DFT results

Q: What does DFT (PBEsol) give for Cu2HOI (Pnma)?
A: The mean atomic volume is 17 Å³ per atom.

Task: estimate the r2SCAN+rVV10 result for ordered WSe$_{0.5}$Te$_{1.5}$ (P3m1).
Answer: calculated smallest valence-to-conduction band gap at the same k-point 1.038 eV

Q: What does PET-OMat-S (machine-learned potential) give for Fe2Co2PdNi (Cm)?
A: The G$_{VRH}$ is 58.85 GPa, the polycrystalline Young's modulus (Hill) is 158.9 GPa, the isotropic Poisson ratio (VRH) is 0.350, the aggregate compressional wave velocity V$_{P}$ is 5.291 km/s, the transverse acoustic velocity v$_{T}$ in polycrystalline form is 2.543 km/s and the θ$_{D}$ from the mean sound velocity is 371.8 K.

Task: estimate the HSE06@PBE result for Zn4S2TeSe (P-4m2).
Answer: calculated smallest valence-to-conduction band gap at the same k-point 1.963 eV

Q: What does r2SCAN meta-GGA give for cubic magnesium silicide?
A: The incompressibility is 59 GPa.
As measured, Mg2Si (Fm-3m) has a bulk modulus of 57 GPa.

Task: estimate the r2SCAN+rVV10 result for Cu3GeO4 (Cm) (at 12 GPa).
Answer: average DOS within approximately ±0.2 eV of the Fermi level 0.782 states/eV per atom

Q: What does r2SCANh give for MnTi$_{2}$Ca$_{2}$O$_{8}$ (C2/m)?
A: The highest spin magnetic moment among all atomic sites is 2.573 μ_B.

Task: estimate the PW91 result for NbCd$_{2}$ScO$_{6}$ (P4/mmm) (fixed ScCd$_{2}$VO$_{6}$ cell) (remark: doubtful).
Answer: average DOS within approximately ±0.2 eV of the Fermi level 0.018 states/eV per atom

Task: estimate the AM05 result for YLuO$_{3}$ (P3m1) (+1% strain along the [11-20] axis, no transverse cell relaxation).
Answer: calculated smallest valence-to-conduction band gap at the same k-point 4.412 eV

Task: estimate the DFT (PBE) result for cubic perovskite barium zirconate (under uniaxial strain of +1% in the [111] direction).
Answer: cell length a 4.243 Å, D$_{calc}$ 6.013 g cm⁻³, mean nearest-neighbour (NN) spacing 2.295 Å, minimum distance from Ba to its nearest neighbors 2.988 Å, distance from Ba to its farthest first-shell neighbor 3.013 Å and avg. transverse strain ε$_{T}$ -0.258 %
In the lab, unstrained BaZrO3 (cubic perovskite, Pm-3m) shows a = 4.193 Å. In the lab, unstrained BaZrO3 (cubic, Pm-3m) shows a density of 6.26 g/cm³ (theoretical (X-ray) density).

Q: What does rVV10 give for Ta$_{2}$Si$_{4}$C$_{5}$ (R-3m)?
A: The heat of formation is 0.0 eV per atom.

Task: estimate the DFT (PBEsol) result for B2 RuTi.
Answer: average DOS within approximately ±0.2 eV of the Fermi level 0.263 states/eV per atom, average Fermi velocity 6.906 10⁵ m/s and m.p. 2438 K
In experiments on it, the melting point is 2393 K (CsCl type).

Q: What does MACE-MPA-0 (machine-learned potential) give for TiTaGe2Si2 (F222) (+0.8% biaxial strain in the (001) plane)?
A: The mean atomic volume is 15 Å³ per atom.

Task: estimate the DFT (PBE) result for Mg3CdZn2Se6 (P3m1) (+2.25% shear strain between [1-100] and [0001]) (remark: doubtful).
Answer: one-third of the trace of the high-frequency dielectric tensor 5.950 and isotropically averaged refractive index n(λ → ∞) 2.439

Q: What does r2SCAN meta-GGA give for CdSc (Pm-3m) (fixed ScAg cell)?
A: The average DOS within approximately ±0.2 eV of the Fermi level is 0.822 states/eV per atom, the average Fermi velocity is 4.079 10⁵ m/s, the G$_{VRH}$ is 45.23 GPa, the polycrystalline Young's modulus (Hill) is 119.0 GPa, the single-crystal elastic constant C11 is 132.4 GPa and the single-crystal elastic constant C12 is 95.59 GPa.

Q: What does GW (G0W0 from PBE) give for KI (potassium iodide) (Fm-3m)?
A: The calculated band gap E$_{g}$ is 6.0 eV.
In experiments on it, the band gap is 6.2 eV (B1 (NaCl-type)).

Q: What does MACE-MPA-0 (machine-learned potential) give for Ta$_{2}$ScLuO$_{8}$ (P2) (-0.8% isotropic strain within the (001) plane)?
A: The strain energy is 1.334 meV atom⁻¹ and the average in-plane stress (σ$_{xx}$ + σ$_{yy}$)/2 (tensile > 0) is -2.189 GPa.

Q: What does DFT (PBEsol) give for CoVO4 (Cmmm) (-1% biaxial strain in the (010) plane)?
A: The average DOS within approximately ±0.2 eV of the Fermi level is 0.495 states/eV per atom, the strain energy is 4.159 meV atom⁻¹ and the average in-plane stress (σ$_{xx}$ + σ$_{yy}$)/2 (tensile > 0) is -7.154 GPa.

Q: What does rev-vdW-DF2 give for NiSbO3 (P4mm)?
A: The average DOS within approximately ±0.4 eV of the Fermi level is 0.392 states/eV per atom.

Q: What does r2SCAN meta-GGA give for NiCoMn$_{2}$ (P2/m) (ε$_{biax}$ = +2.4% in the (001) plane, all other strains zero)?
A: The average DOS within approximately ±0.2 eV of the Fermi level is 1.669 states/eV per atom and the average Fermi velocity is 2.494 10⁵ m/s.

Task: estimate the DFT-LDA result for Zr$_{2}$ScKO$_{6}$ (Amm2) (remark: doubtful: it includes the strain energy of another functional's geometry).
Answer: heat of formation -3.5 eV per atom

Task: estimate the r2SCAN meta-GGA result for Cr$_{2}$Si (P-3m1) (remark: doubtful).
Answer: magnetic moment 0.7 μB/atom

Task: estimate the DFT (PBE) result for pyrite-type iridium ditelluride.
Answer: average DOS within approximately ±0.4 eV of the Fermi level 0.664 states/eV per atom

Q: What does PW91 give for AlCuPt (F-43m)?
A: The average DOS within approximately ±0.2 eV of the Fermi level is 0.365 states/eV per atom and the average Fermi velocity is 8.456 10⁵ m/s.

Q: What does PET-OMAD-S (machine-learned potential) give for Ga$_{2}$NbSc (Pmm2)?
A: The heat of formation is -0.3 eV per atom.

Q: What does DFT (PBE) give for rhombohedral aluminum carbide (R-3m) (+1.5% isotropic strain within the (0001) plane) (remark: without LO-TO splitting)?
A: The highest-frequency Γ mode without LO–TO splitting is 848 cm⁻¹.
In the lab, Al4C3 (R-3m) shows a highest zone-centre phonon of 864 cm⁻¹ (the highest of six Raman-active modes, at room temperature, by Raman spectroscopy, on a powder).

Task: estimate the DFT (PBE) result for ZnTe (F-43m) (+1% biaxial strain in the (001) plane).
Answer: mean atomic volume 30 Å³ per atom
As measured, unstrained ZnTe (F-43m) has a volume of 28.22 Å³/atom (diffraction).

Q: What does revPBE give for CsCl-type cobalt monosilicide?
A: The average DOS within approximately ±0.2 eV of the Fermi level is 0.779 states/eV per atom, the DOS spin polarization near E$_{F}$ is -57.66 %, the highest spin magnetic moment among all atomic sites is 0.661 μ_B and the total energy with respect to the P213 structure is 200.3 meV atom⁻¹.

Task: estimate the GFN1-xTB (tight binding) result for AlB$_{5}$N$_{6}$ (Cm).
Answer: mean atomic volume 7 Å³ per atom

Q: What does DFT (PBEsol) give for GeSnO2 (P4mm) (remark: doubtful: it includes the strain energy of another functional's geometry)?
A: The heat of formation is -1.2 eV per atom.

Q: What does rigid-ion Morse (force field) give for ordered Mg$_{0.75}$Zn$_{0.25}$O (Pm-3m)?
A: The G$_{VRH}$ is 103.5 GPa, the polycrystalline Young's modulus (Hill) is 258.8 GPa, the total energy with respect to the R-3m structure is 1.58 meV atom⁻¹, the isotropic Poisson ratio (VRH) is 0.251, the aggregate compressional wave velocity V$_{P}$ is 8.346 km/s and the transverse acoustic velocity v$_{T}$ in polycrystalline form is 4.816 km/s.

Task: estimate the DFT (PBEsol) result for ordered Sn$_{0.25}$Ge$_{0.125}$Si$_{0.625}$ (Cm) (under uniaxial strain of -2% in the [100] direction).
Answer: calculated band gap E$_{g}$ 0.0 eV